Computed values

- InAl3Sb4 (space group P-43m): r2SCAN+rVV10 atomic volume 30.4 Å^3/atom
- M-fergusonite lutetium niobate: r²SCAN atomic volume 11.9 Å^3/atom
- strontium polonide (SrPo) (space group #225): r²SCAN atomic volume 40.3 Å^3/atom; vs measured: volume = 39.23 Å³/atom (diffraction)
- zinc-blende gallium bismuthide: r2SCAN+rVV10 atomic volume 31.5 Å^3/atom